Calculated properties

With r2SCAN+rVV10, we obtain for the (112̄0) CaZrNi₂Sb₂ surface (R3m) (8.7 Å thin film) a calculated minimum direct energy gap of 0.292 eV.
Calculations on In2HfCl2Br4 (C2/m) with PBEsol yield a calculated minimum direct energy gap of 2.535 eV.
With mBEEF, we obtain for SrHN (Cmcm) a calculated minimum direct energy gap of 1.919 eV.
Calculations on InAlCl₆ (C2) with HISS yield a calculated minimum direct energy gap of 6.090 eV.
With PBEsol+D3, we obtain for a (010)-oriented surface of Li₂O (dilithium oxide) (Pnma) (4.6 Å thin film) a calculated minimum direct energy gap of 2.512 eV.
Calculations on the (110) SrCaMgAsSb surface (Cmc2₁) (8.7 Å thin film) with PBEsol+D3 yield a calculated minimum direct energy gap of 0.807 eV.
With HISS, we obtain for the (010) KLiO surface (Cmce) (9.5 Å thin film) a calculated minimum direct energy gap of 3.514 eV.
Calculations on the (100) SrAgTeF surface (P4/nmm) (8.6 Å thin film) with r2SCAN yield a calculated minimum direct energy gap of 1.196 eV.
Calculations on a (100)-oriented surface of MgSnN₂ (magnesium tin nitride) (Pna2₁) (14.8 Å thin film) with HISS yield a calculated minimum direct energy gap of 1.888 eV. When bulk MgSnN2 (alloy, Fm-3m) is measured, the band gap is 2.3 eV.
Calculations on the (112̄0) HgSbP surface (P3m1) (3.8 Å thin film) with PBEsol+D3 yield a calculated minimum direct energy gap of 0.747 eV.
With HSE06, we obtain for the (100) Rb₂TlBr₃ surface (Immm) (9.5 Å thin film) a calculated minimum direct energy gap of 4.490 eV.
Calculations on a two-dimensional crystal of MoSTe (Pmmn) (number of layers: 1) with sX-LDA yield a calculated minimum direct energy gap of 1.475 eV.